First-principles data

Formula & Symmetry & Case & Theory & Result & experiment \\
\hline
Li$_2$Ga$_2$Se$_3$Te & C2 & - & HSE06 hybrid DFT & lowest optical phonon at the zone centre (negative if imaginary) 67.87 cm⁻¹ & - \\
ZrIr$_2$Cu & P4/mmm & - & HSE12s & lowest optical phonon at the zone centre (negative if imaginary) 109.0 cm⁻¹ & - \\
Hg$_2$SeTe & R3m & +1.5% biaxial strain in the (11-20) plane & r2SCAN meta-GGA & lowest optical phonon at the zone centre (negative if imaginary) 17.61 cm⁻¹ & - \\
Ba$_2$SrNBi & P4/mmm & - & r2SCAN meta-GGA & lowest optical phonon at the zone centre (negative if imaginary) -36.74 cm⁻¹ & - \\
hafnium(IV) silicate & I4$_1$/amd & -1.5% biaxial strain in the (001) plane & DFT (PBEsol) & lowest optical phonon at the zone centre (negative if imaginary) 114.8 cm⁻¹; mean lattice thermal conductivity at 300 K 20.33 W/(m K); lattice thermal conductivity across the c axis at 300 K 20.27 W/(m K); lattice thermal conductivity along the c axis at 300 K 20.46 W/(m K); mean lattice thermal conductivity at 300 K with a single isotope of each element 20.46 W/(m K) & unstrained HfSiO4 (I41/amd): thermal conductivity 11 W/(m K) (polycrystal, 295 K), thermal conductivity 13.3 W/(m K) (polycrystal, 97.6% dense, 303 K, laser flash and hot disk) \\
LiCu$_3$ & Pm-3m & +2.4% shear strain between [110] and [001] & DFT (PBEsol) & lowest optical phonon at the zone centre (negative if imaginary) 171.6 cm⁻¹ & - \\
MgLaYAl & F-43m & - & HSE06 hybrid DFT & lowest optical phonon at the zone centre (negative if imaginary) 141.4 cm⁻¹ & - \\
zinc metasilicate ilmenite & - & - & r2SCAN meta-GGA & lowest optical phonon at the zone centre (negative if imaginary) 147.6 cm⁻¹ & - \\
Ga$_4$AlSb$_5$ & I-4 & - & PET-OMAD-S (machine-learned potential) & lowest optical phonon at the zone centre (negative if imaginary) 63.99 cm⁻¹; mean lattice thermal conductivity at 300 K 26.24 W/(m K); lattice thermal conductivity across the c axis at 300 K 26.57 W/(m K); lattice thermal conductivity along the c axis at 300 K 25.59 W/(m K); mean lattice thermal conductivity at 300 K with a single isotope of each element 26.74 W/(m K) & - \\
fluorite-type AuIn$_2$ & - & - & BEEF-vdW & lowest optical phonon at the zone centre (negative if imaginary) 97.21 cm⁻¹ & - \\
Ga$_3$Al$_3$P$_2$Sb$_4$ & P3m1 & on the lattice of Ga3Al3As2Sb4 & PET-MAD-S 1.6 (machine-learned potential) & lowest optical phonon at the zone centre (negative if imaginary) 34.36 cm⁻¹ & - \\
KAg$_3$ZrSe$_4$ & P-43m & - & r2SCAN meta-GGA & lowest optical phonon at the zone centre (negative if imaginary) 36.23 cm⁻¹; mean electronic relative permittivity 4.864; long-wavelength refractive index (mean over directions) 2.205; birefringence (extraordinary less ordinary index) 0.000 & - \\
NbSiC & P4/nmm & - & DFT (PBEsol) & lowest optical phonon at the zone centre (negative if imaginary) 112.9 cm⁻¹ & - \\
Au2GaAlO4 & Pmma & - & r2SCAN meta-GGA & lowest optical phonon at the zone centre (negative if imaginary) 55.52 cm⁻¹ & - \\
Sb4Se3 & R-3m & - & rVV10 & lowest optical phonon at the zone centre (negative if imaginary) 28.84 cm⁻¹ & - \\
MnP-type platinum monogermanide & - & +1.5% biaxial strain in the (100) plane & DFT (PBEsol) & lowest optical phonon at the zone centre (negative if imaginary) 43.89 cm⁻¹ & - \\